{"formula": "delta′-NbN", "sg": "P63/mmc", "xc": "GGA-PBEsol", "volume [Å³/atom]": 11, "experiment": "volume = 10.55 Å³/atom (diffraction)"}
{"formula": "cubic CsI", "xc": "PET-MAD-S 1.6 (machine-learned potential)", "shear modulus (Hill average) [GPa]": 8.03, "Young's modulus (Hill average) [GPa]": 19.68, "elastic constant C11 [GPa]": 25.04, "elastic constant C12 [GPa]": 5.35, "elastic constant C44 [GPa]": 7.01, "Poisson's ratio (Hill average)": 0.225, "experiment": "shear modulus = 7.3 GPa (CsCl type), Young's modulus = 18 GPa, C11 = 24.46 GPa (CsCl type, single crystal, 298 K, adiabatic), C12 = 6.6 GPa (cubic, single crystal, 298 K), C44 = 6.2 GPa (single crystal, 298 K, adiabatic), Poisson's ratio = 0.256 (CsCl type, 300 K, Hill average of measured single-crystal constants, ultrasonic pulse)"}
{"formula": "rock-salt HfN", "sg": "Fm-3m", "xc": "TPSS", "density of states within about 0.2 eV of the Fermi level [states/eV per atom]": 0.306, "mean Fermi velocity [10⁵ m/s]": 10.84, "shear modulus (Hill average) [GPa]": 162.8, "Young's modulus (Hill average) [GPa]": 409.2, "elastic constant C11 [GPa]": 625.2, "elastic constant C12 [GPa]": 107.7, "experiment": "shear modulus = 202 GPa (cubic), Young's modulus = 411 GPa (rock salt), C11 = 679 GPa (rock salt), C12 = 119 GPa (rock salt)"}
{"formula": "MoTe2", "case": "2D form, +4.5% uniaxial strain in its plane, at right angles to a shortest lattice vector", "xc": "r²SCAN", "computed smallest direct gap [eV]": 0.964}
{"formula": "wurtzite AlP", "xc": "PET-OMat-S (machine-learned potential)", "volume [Å³/atom]": 21}
{"formula": "NaCl", "case": "+1.5% uniaxial strain along [111]", "xc": "PBE+D3", "remark": "without LO-TO splitting", "top optical phonon [cm-1]": 149, "experiment": "NaCl (Fm-3m): highest zone-centre phonon = 164 cm⁻¹ (film, far-infrared transmission)"}
{"formula": "Ca2LaRuO6", "sg": "R-3", "case": "on the lattice of Sr2LaRuO6", "xc": "AM05", "net moment [μB/atom]": 0.3}
{"formula": "BN", "sg": "Fmm2", "case": "-3% uniaxial strain along [001]", "xc": "LDA (VWN)", "computed smallest direct gap [eV]": 4.449, "experiment": "BN (hexagonal (h-BN), P63/mmc): smallest direct gap = 6.4 eV (film, 300 K, photocurrent spectroscopy)"}
{"formula": "Li2TaNbO6", "sg": "R-3", "case": "+2.4% uniaxial strain along [0001], other dimensions held", "xc": "LDA", "energy relative to the unstrained cell [meV/atom]": 4.885, "uniaxial stress, positive in tension [GPa]": 7.072}
{"formula": "GeO2", "sg": "I41/amd", "xc": "LDA", "lowest optical phonon at the zone centre (negative if imaginary) [cm⁻¹]": 197.9}
{"formula": "TiAl12", "sg": "Im-3", "xc": "WC", "density of states within about 0.4 eV of the Fermi level [states/eV per atom]": 0.540}
{"formula": "K2HfF6", "sg": "C2/c", "case": "+2% biaxial strain in the (001) plane, other dimensions held", "xc": "GGA-PBEsol", "energy relative to the unstrained cell [meV/atom]": 2.999, "mean in-plane stress, positive in tension [GPa]": 1.815}
{"formula": "MnSe", "sg": "P6_3/mmc", "case": "-0.5% uniaxial strain along [0001]", "xc": "LDA", "net moment [μB/atom]": 0.0}
{"formula": "Mn2SbBr", "sg": "P3m1", "xc": "optB88-vdW", "computed band gap [eV]": 0.0}
{"formula": "In2GaP2As", "sg": "Imm2", "xc": "GGA-PBEsol", "lowest optical phonon at the zone centre (negative if imaginary) [cm⁻¹]": 56.47}
{"formula": "Sr2ZrHfO6", "sg": "Pmm2", "xc": "GGA-PBEsol", "density [g/cm³]": 6.417, "mean distance to the nearest neighbour [Å]": 2.160, "lattice constant a [Å]": 4.104, "lattice constant b [Å]": 8.212, "lattice constant c [Å]": 4.153, "mean distance from the Hf site to its 5 nearest neighbours [Å]": 2.046}
{"formula": "GeSnSe4", "case": "sheet", "xc": "HSE06+D3(BJ)", "electron affinity [eV]": 5.3}
{"formula": "AlWCo4", "sg": "F-43m", "xc": "MACE-MPA-0 (machine-learned potential)", "remark": "without LO-TO splitting", "top optical phonon [cm-1]": 334}
{"formula": "Y2AlBN4", "sg": "Cm", "case": "at 7.5 GPa", "xc": "GGA-PBE", "computed band gap [eV]": 1.9}
{"formula": "Pt3Cd", "sg": "Pm-3m", "xc": "PET-MAD-S 1.6 (machine-learned potential)", "energy of formation [eV/atom]": -0.2}
{"formula": "Ba2YNbO6", "sg": "Fm-3m", "xc": "PET-MAD-S 1.6 (machine-learned potential)", "volume [Å³/atom]": 15, "experiment": "volume = 14.99 Å³/atom (diffraction)"}
{"formula": "Ir2GaSn", "sg": "P-6m2", "xc": "GGA-PBE", "energy of formation [eV/atom]": -0.2}
{"formula": "TaNb3P4", "sg": "C2", "case": "-1.5% biaxial strain in the (001) plane", "xc": "r2SCAN+D3(BJ)-ATM", "energy relative to the unstrained cell [meV/atom]": 10.78, "mean in-plane stress, positive in tension [GPa]": -7.457}
{"formula": "Cu6Al5", "sg": "C2/c", "case": "+3% biaxial strain in the (001) plane", "xc": "GGA-PBEsol", "longest distance from Cu to its first shell of neighbours [Å]": 2.728, "strain normal to the (001) plane [%]": -3.783}